Calculated properties

Compound  Symmetry  System  experimental value  Method  Remark  Result
Sr₂BiI (strontium bismuth iodide)  R3̄m  -  -  HSE06  -  calculated energy band gap 1.6 eV
Tl2Se  P-3m1  -  -  WC  -  DOS near EF (about ±0.2 eV) 0.063 states/eV per atom; polycrystalline shear modulus in the Voigt-Reuss-Hill approximation 10.05 GPa; aggregate Young's modulus Y (VRH) 26.26 GPa; elastic constant C11 43.25 GPa; elastic constant C12 12.78 GPa; elastic constant C13 20.10 GPa
Mg₄Pt₂PdCu intermetallic  R3̄m  -  -  PET-OMat-S (machine-learned potential)  -  formation energy from the elements -0.7 eV per atom
B2 CoGa  Pm-3m  +1.2% uniaxial strain along [001]  -  HISS  -  calculated energy band gap 0.0 eV
Ca₃WO₆ (calcium tungsten oxide)  P2₁/c  uniaxially strained by +1.2% along [100]  -  r²SCAN  -  median optical excitation energy 8.346 eV; strain-induced change in total energy 0.848 meV atom⁻¹; uniaxial stress (+ tensile, − compressive) 2.023 GPa
In₃Al₂B₃P₈  P222  +2% biaxial strain parallel to (010)  -  LDA  doubtful  electron effective mass 0.33 m₀
In3GaSe4  R3m  -  -  rev-vdW-DF2  doubtful: the gap is so narrow that the bands may be crossed or inverted  calculated direct band gap 0.114 eV
1T-NbSe2  P-3m1  -1.2% uniaxial strain along [1-100]  unstrained NbSe2 (P-6m2): volume = 22.24 Å³/atom (diffraction)  rVV10  -  atomic volume 22 A^3/atom
Fe3B  Pnma  +1.5% uniaxial strain along [001]  -  PBEsol  -  calculated energy band gap 0.0 eV
RuIrAg3Al5  Cm  on the lattice of RuIrCu3Al5  -  vdW-DF-C09  -  calculated energy band gap 0.0 eV
NiAuCu₂In₈ intermetallic  I4/mmm  -  -  HSE06  -  formation energy from the elements -0.1 eV per atom
Ca₃MgZn₃ intermetallic  Imm2  -  -  HISS  -  DOS near EF (about ±0.2 eV) 0.543 states/eV per atom